First-principles data

We ran DFT-PBEsol on BaAgLiSe2 [Cmme] and found that its V/N is 23.9 Å3/atom.

When six-layer hexagonal BaRuO3 is calculated with DFT-PBEsol, the V/N is 12.9 Å3/atom. Experimentally, BaRuO3 (R-3m) has a volume of 13.78 Å³/atom (diffraction).